Task: estimate the AM05 result for arsenic substituting for selenium (site 2 of 2) in TlGaTeSe (No. 40) (1 out of 8).
Answer: calculated widest DOS gap near the Fermi level E_F 0.384 eV and calculated HOMO-LUMO gap 0.000 eV

Task: estimate the r2SCAN result for magnesium substituting for lithium in LiBGeO4 (No. 82) (-1.2% biaxial strain in the (001) plane, 1/8 doping).
Answer: calculated widest DOS gap near the Fermi level E_F 5.220 eV and calculated HOMO-LUMO gap 0.000 eV

Task: estimate the PBE result for a neutral selenium vacancy defect (next to 1 Cd and 3 Hg) in CdHgSe2 (No. 156) (36 atoms per supercell).
Answer: calculated widest DOS gap near the Fermi level E_F 0.532 eV and calculated HOMO-LUMO gap 0.532 eV

Task: estimate the vdW-DF-C09 result for phosphorus substituting for carbon in CsY2CAs (No. 99) (1 out of 6).
Answer: calculated widest DOS gap near the Fermi level E_F 0.377 eV and calculated HOMO-LUMO gap 0.000 eV

Q: What does r2SCAN give for neutral zinc on the indium site in spinel zinc indate (No. 227) (28 atoms per supercell)?
A: The calculated widest DOS gap near the Fermi level E_F is 1.545 eV and the calculated HOMO-LUMO gap is 0.000 eV.

Task: estimate the GFN1-xTB (tight binding) result for nitrogen substituting for carbon in 2H-silicon carbide (12.5% N doping).
Answer: calculated widest DOS gap near the Fermi level E_F 2.452 eV and calculated HOMO-LUMO gap 0.000 eV
Experiment gives undoped SiC (2H, P63mc) a band gap of 3.3 eV (indirect).

Task: estimate the HSE06@PBE result for potassium substituting for cesium in NaCl-type cesium chloride (1 out of 16).
Answer: calculated widest DOS gap near the Fermi level E_F 6.142 eV and calculated HOMO-LUMO gap 6.142 eV
When undoped CsCl (CsCl type, Pm-3m) is measured, the band gap is 8.3 eV (mostly low-temperature values).

Task: estimate the B3LYP result for a neutral titanium vacancy defect in rutile titanium dioxide (No. 136) (24 atoms per supercell).
Answer: calculated widest DOS gap near the Fermi level E_F 1.740 eV, calculated HOMO-LUMO gap 1.379 eV, net spin magnetic moment per cell 4 Bohr magnetons and largest on-site spin moment 0.856 Bohr magnetons
In the lab, undoped TiO2 (rutile, P42/mnm) shows a band gap of 3.03 eV.

Q: What does PBEsol+D3(BJ) give for indium substituting for zinc in Mg2ZnO3 (No. 164) (1 out of 9)?
A: The calculated widest DOS gap near the Fermi level E_F is 2.769 eV and the calculated HOMO-LUMO gap is 0.000 eV.

Q: What does HSEsol give for gold substituting for zinc in MgZnTe2 (No. 115) (1 out of 8)?
A: The calculated widest DOS gap near the Fermi level E_F is 1.651 eV, the calculated HOMO-LUMO gap is 0.280 eV and the largest on-site spin moment is 0.150 Bohr magnetons.

Task: estimate the PBE result for HfTi3O8 (No. 71).
Answer: calculated widest DOS gap near the Fermi level E_F 1.968 eV and calculated HOMO-LUMO gap 1.968 eV

Task: estimate the HSE06@PBE result for KO4I (I41/a) (remark: doubtful).
Answer: calculated widest DOS gap near the Fermi level E_F 4.070 eV

Task: estimate the LDA result for a neutral V vacancy in AlPb2VO6 (Amm2) (40-atom cell).
Answer: calculated widest DOS gap near the Fermi level E_F 0.541 eV and calculated HOMO-LUMO gap 0.000 eV

Q: What does HSE06 give for Si substituting for N in Al6C3N2 (R-3m) (1 in 6) (remark: doubtful)?
A: The calculated widest DOS gap near the Fermi level E_F is 0.679 eV and the net spin magnetic moment per cell is 0.997 Bohr magnetons.

Q: What does LDA give for a neutral H interstitial in InGaS2 (P-6m2) (32-atom cell) (remark: doubtful)?
A: The calculated widest DOS gap near the Fermi level E_F is 0.814 eV.

Task: estimate the HSE06@PBE result for neutral hafnium on the silicon site (site 1 of 2) in HfSi3O8 (No. 12) (24 atoms per supercell).
Answer: calculated widest DOS gap near the Fermi level E_F 6.256 eV and calculated HOMO-LUMO gap 6.256 eV

Q: What does r2SCAN give for a neutral sulfur vacancy defect in Mg3HgSTe3 (No. 156) (32 atoms per supercell)?
A: The calculated widest DOS gap near the Fermi level E_F is 1.175 eV and the calculated HOMO-LUMO gap is 1.175 eV.

Task: estimate the HSE06@PBE result for a neutral niobium self-interstitial in LiAgTaNbO6 (No. 5) (30 atoms per supercell).
Answer: calculated widest DOS gap near the Fermi level E_F 2.097 eV, calculated HOMO-LUMO gap 0.850 eV, net spin magnetic moment per cell 0.993 Bohr magnetons and largest on-site spin moment 0.423 Bohr magnetons

Task: estimate the LAK result for C substituting for N (next to 1 Ge and 2 Si) in GeSi5N8 (I-4) (1 in 16).
Answer: calculated widest DOS gap near the Fermi level E_F 2.279 eV and calculated HOMO-LUMO gap 1.955 eV

Q: What does HSE06@PBE give for Pb2SeTe (No. 166)?
A: The calculated widest DOS gap near the Fermi level E_F is 0.791 eV and the calculated HOMO-LUMO gap is 0.791 eV.
Experiment gives PbSe0.5Te0.5 (alloy, Fm-3m) a band gap of 0.3 eV (300 K, optical gap).

Task: estimate the PBEsol result for nitrogen substituting for oxygen (site 10 of 10) in TaNbV2O10 (No. 6) (10% N doping) (remark: doubtful: the moment doesn't fit the electron count, so bands are partly filled on this k-mesh).
Answer: calculated widest DOS gap near the Fermi level E_F 0.599 eV and calculated HOMO-LUMO gap 0.000 eV

Task: estimate the PBEsol result for a neutral silicon vacancy defect (next to 4 Si) in GeSi3 (No. 160) (28 atoms per supercell).
Answer: calculated widest DOS gap near the Fermi level E_F 0.281 eV and calculated HOMO-LUMO gap 0.000 eV

Q: What does PBEsol give for a neutral beryllium vacancy defect in MgBe2As2 (No. 164) (45 atoms per supercell)?
A: The calculated widest DOS gap near the Fermi level E_F is 0.317 eV and the calculated HOMO-LUMO gap is 0.000 eV.

Q: What does PBE give for hydrophilite (calcium chloride)?
A: The calculated widest DOS gap near the Fermi level E_F is 5.473 eV and the calculated HOMO-LUMO gap is 5.473 eV.
When CaCl2 (Pnnm) is measured, the band gap is 10.5 eV (single crystal, XPS and quantum yield).